Q: What does PBE give for Al3Pt2 (space group R-3m)?
A: The density of states within about 0.2 eV of the Fermi energy is 0.459 states/eV per atom.

Task: estimate the LDA result for orthorhombic WMoSiN (space group Pmm2, #25) (+3% uniaxial deformation along [010], cell otherwise fixed).
Answer: calculated VBM–CBM gap 0.00 eV

Q: What does rev-vdW-DF2 give for cubic NiO ((001) plane strained biaxially by +1.5%) (remark: not the ground state)?
A: The magnetic moment is 0.69 μB per atom.

Task: estimate the PBE+D4 result for cubic Sr4Bi3 (space group I-43d, #220) ([110], [001] shear strain component = +3.6%).
Answer: calculated VBM–CBM gap 0.00 eV

Q: What does GW (G₀W₀@PBE) give for cubic ordered Sn0.125Si0.375Ge0.5 (space group P-43m, #215) ((111) plane strained biaxially by -2.25%)?
A: The calculated min. direct gap is 0.427 eV.

Q: What does r²SCAN give for orthorhombic ordered Cd0.5Zn0.5S (space group Ima2, #46) ((100) plane strained biaxially by -1.5%)?
A: The electron effective mass m* is 0.18 m_e.

In the lab, unstrained SrFeO2 (P4/mmm) shows an ordered moment of 3.6 μB (for Fe, 10 K, neutron powder diffraction).
Task: estimate the WC result for tetragonal SrFeO2 (space group P4/mmm, #123) ((001) plane strained biaxially by +1.6%).
Answer: density of states within about 0.2 eV of the Fermi energy 0.490 states/eV per atom, ⟨vF⟩ 3.350 10⁵ m/s, spin polarization ratio near the Fermi energy -66.12 %, largest atomic spin magnetic moment 2.746 Bohr magnetons, ΔE vs. the undeformed cell 6.031 meV atom⁻¹ and direction-averaged in-plane stress σip (positive for tension) 4.082 GPa

Q: What does PBE give for trigonal ordered Ga0.5Al0.5N (space group P3m1, #156) ((0001) plane strained biaxially by +1.5%)?
A: The harmonic average of the effective mass of holes over crystal directions is 0.593 m_e.

Q: What does PBEsol give for CoNi3Ge2Si2 (space group Pm) (+4.5% biaxial strain in the (001) plane)?
A: The longest Co–neighbour distance in the first coordination sphere is 2.998 Å and the εzz (z normal to the (001) plane) is -4.629 %.

Task: estimate the PBEsol result for TaMnB4 (space group R3m).
Answer: density of states within about 0.2 eV of the Fermi energy 0.406 states/eV per atom, spin polarization ratio near the Fermi energy 13.79 % and largest atomic spin magnetic moment 1.305 Bohr magnetons

Q: What does PBE give for trigonal TiNiAl (space group P3m1, #156)?
A: The atomic volume is 14.3 A^3/atom.

Q: What does PBEsol give for monoclinic ordered GeS0.4Se0.6 (space group C2/m, #12) (at p = 1 GPa)?
A: The atomic volume is 20.2 A^3/atom.

When Pt (Fm-3m) is measured, the volume is 15.08 Å³/atom (diffraction).
Q: What does SevenNet-l3i5 (machine-learned potential) give for bcc Pt?
A: The atomic volume is 15.9 A^3/atom.

Q: What does TPSS give for TaGa3 (space group I4/mmm)?
A: The density of states within about 0.2 eV of the Fermi energy is 0.195 states/eV per atom and the ⟨vF⟩ is 3.727 10⁵ m/s.

Task: estimate the PBEsol result for orthorhombic ordered Zr0.75Ti0.25O2 (space group Amm2, #38) (remark: doubtful).
Answer: electron effective mass m* 1.26 m_e

Task: estimate the PBE result for tetragonal Ba2RuSnO6 (space group P4/mmm, #123).
Answer: density of states within about 0.2 eV of the Fermi energy 0.334 states/eV per atom